DFT results

According to DFT-PBE, CdMn2ZnSe4 (space group Pm, No. 6) (+3% biaxial strain in the (100) plane) has a magnetic moment of 0.00 μB per atom.

According to DFT-PBEsol, MgAl3 (space group Cmmm, No. 65) (-1.5% biaxial strain in the (001) plane) has a unit-cell parameter a of 5.728 Å, a lattice constant b of 8.041 Å, a unit-cell parameter c of 2.993 Å, a calculated density of 2.536 g cm⁻³, an average nearest-neighbour interatomic distance of 2.864 Å and a smallest first-neighbour distance of magnesium of 2.864 Å.

According to MACE-MPA-0 (machine-learned potential), In10GaSn (space group C2, No. 5) (-1.2% biaxial strain in the (001) plane) has a volume per atom of 26.7 A^3/atom.

At the PET-OMat-S (machine-learned potential) level, zinc-blende AlAs (space group F-43m) shows a B0 of 67 GPa. In the lab, AlAs (F-43m) shows a bulk modulus of 78.1 GPa.

According to DFT-r2SCAN, HfMo2 (space group Fd-3m, No. 227) (remark: without LO-TO splitting) has a top zone-centre optical mode of 334 cm^-1.

At the PBE+U level, CsYCoF6 (space group P21/m, No. 11) shows an E_form of -3.44 eV per atom.

According to DFT-PBEsol, GeSi3O8 (space group P321, No. 150) has an E_form of -2.57 eV per atom.

According to HSEsol, a 2D sheet of ScInSb2Te6 (remark: doubtful) has an electron affinity (EA) of 4.66 eV.

According to PW91, WCrB8 (space group C2/m, No. 12) has a DOS near EF (about ±0.2 eV) of 0.110 states/eV per atom.

At the DFT-PBE level, Mg3ZnO4 (space group R-3m, No. 166) (+0.5% uniaxial strain along [11-20]) (remark: without LO-TO splitting) shows a top zone-centre optical mode of 628 cm^-1.

According to DFT (LDA), alpha-cristobalite SiO2 (space group P41212) has a calculated Eg^dir of 5.525 eV. In the lab, SiO2 (P42/mnm) shows an optical gap of 8.75 eV (single crystal, 290 K, optical absorption threshold).

At the PBEsol+D3(BJ) level, RbAu3Se2 (space group P-3m1, No. 164) shows a VRH shear modulus G of 13.31 GPa, a VRH-averaged elastic modulus E of 34.65 GPa, a c11 of 51.05 GPa, a c12 of 25.84 GPa and a c13 of 22.05 GPa.

According to rigid-ion Morse (force field), Si2GeO6 (space group C2) (+1.6% biaxial strain in the (010) plane, other dimensions held) has a minimum optical phonon frequency ω_min at the Γ point (imaginary modes negative) of 124.4 cm^-1.

At the GFN1-xTB (tight binding) level, MoSSe (space group P-6m2) (P-6m2 order with 5% unlike pairs) (remark: doubtful: it relaxed to a cell whose proportions differ from the given one's by over 8%) shows a volume per atom of 19.1 A^3/atom.

According to DFT-PBEsol, AlBN2 (space group P3m1, No. 156) (-2.4% biaxial strain in the (0001) plane) has an energy relative to the unstrained structure of 17.72 meV atom⁻¹ and an average in-plane stress (σxx + σyy)/2 (tensile > 0) of -14.86 GPa.

At the HSEsol level, MgPb3O4 (space group I4mm, No. 107) (+2.25% biaxial strain in the (001) plane) shows a calculated Eg^dir of 2.969 eV.

At the optB88-vdW level, HfW4NbC6 (space group P3m1) shows an E_form of -0.20 eV per atom.

According to DFT-PBEsol, Al3P2As (space group P3m1, No. 156) (+1.5% biaxial strain in the (10-10) plane) has a volume per atom of 21.7 A^3/atom.

At the PBE+D3(BJ) level, AsSbSTe2 (space group R3m) shows a calculated band gap Eg of 0.32 eV.

At the Tersoff (force field) level, GeSi5 (space group Imm2, No. 44) (at 8 GPa) shows a minimum optical phonon frequency ω_min at the Γ point (imaginary modes negative) of 166.9 cm^-1.

According to PET-OMat-S (machine-learned potential), VAu7 (space group Fm-3m) has an E_form of 0.06 eV per atom.

At the DFT (LDA) level, PbSn (space group R-3m, No. 166) (+1.5% biaxial strain in the (10-10) plane) shows a DOS near EF (about ±0.2 eV) of 0.490 states/eV per atom, an average Fermi velocity of 14.18 10⁵ m/s and an average in-plane stress (σxx + σyy)/2 (tensile > 0) of -0.136 GPa.

At the PET-MAD-S 1.6 (machine-learned potential) level, MoGeSi (space group I4mm, No. 107) (-1% biaxial strain in the (001) plane) shows a volume per atom of 13.9 A^3/atom.

According to HSEsol, baddeleyite-type titanium dioxide (space group P21/c, No. 14) has a calculated Eg^dir of 3.895 eV. Measurements on TiO2 (anatase, I41/amd) find a smallest direct gap of 3.5 eV.